First-principles data

When Fe1 Ir2 (space group P-3m1) is calculated with r2SCAN, the V/N is 13.6 Å³ per atom.
In the lab, NO2 (Im-3) shows a volume of 12.94 Å³/atom (100 K, diffraction). We ran SCAN+rVV10 on cubic NO2 (space group Im-3) and found that its V/N is 11.8 Å³ per atom.